GaN₂Ti₄Zn [P6̄m2], 1 + 1 superlattice by r2SCAN -> crystallographic density Dx 5.672 g cm⁻³, mean nearest-neighbor separation 2.252 Å, lattice parameter a 3.004 Å, c lattice constant 13.29 Å, mean Zn–neighbor distance (12 nearest neighbors) 2.899 Å, mean Ga–neighbor distance (12 nearest neighbors) 2.887 Å
PdPtSb₂Yb₂ [Pmn2₁], 2 + 2 superlattice by PBEsol -> Debye temperature ΘD from the average sound velocity 217.7 K
MgSe₄Sr₃ [P4/mmm] by PBEsol -> harmonic mean of the directional hole effective masses 0.405 m₀, shear modulus (VRH average) 29.89 GPa, Young's modulus (Voigt–Reuss–Hill average) 74.15 GPa, elastic stiffness coefficient c11 84.11 GPa, elastic stiffness coefficient c12 39.04 GPa, elastic stiffness coefficient c13 18.12 GPa
Mg₃S₂Te₂Zn [Pmm2] by r2SCAN+D4 (remark: doubtful) -> harmonic mean of the directional hole effective masses 0.636 m₀
C15 ZrMn2 [Fd-3m] by SOGGA -> D(E) averaged from about 0.4 eV below to about 0.4 eV above EF 1.222 states/eV per atom, spin polarization near the Fermi level 27.18 %, largest local magnetic moment (spin contribution) 0.804 μB, MCA energy (positive for easy-axis anisotropy) 0.000 meV/atom, MAE density (easy axis if positive) 0.000 MJ/m³, orbital moment of the most magnetic element -0.008 μB
VAu2 [Immm] by PBEsol -> average volume per atom 16 Å³/atom [experiment: VAu2 (Cmcm): volume = 15.93 Å³/atom (diffraction)]
Mo₃Si₂W₃ [R3̄], 2 + 2 superlattice by PBEsol -> formation energy from the elements -0.2 eV atom⁻¹
Sc4Co3Ga [P4/mmm] by SOGGA11 -> calculated band gap Eg 0.0 eV
Ag₂GaInPt₄ [P4/mmm], 2 + 2 superlattice by PBEsol -> formation energy from the elements -0.3 eV atom⁻¹
MnCo2Al2Ga2 [P4/mmm], 2 + 2 superlattice by PBEsol -> crystallographic density Dx 6.712 g cm⁻³, mean nearest-neighbor separation 2.429 Å, lattice parameter a 3.989 Å, c lattice constant 11.39 Å, mean Ga–neighbor distance (12 nearest neighbors) 2.644 Å, mean Al–neighbor distance (12 nearest neighbors) 2.652 Å
AgMoRu₄Ti₂ [P4/mmm] by PBEsol -> D(E) averaged from about 0.4 eV below to about 0.4 eV above EF 0.676 states/eV per atom
WMoP2Br2 [P3m1] by PBEsol+DMFT -> largest long-lived d-shell local moment in the paramagnetic state 0.056 μB, maximum instantaneous local moment of a d shell 1.719 μB, effective mass enhancement 1.044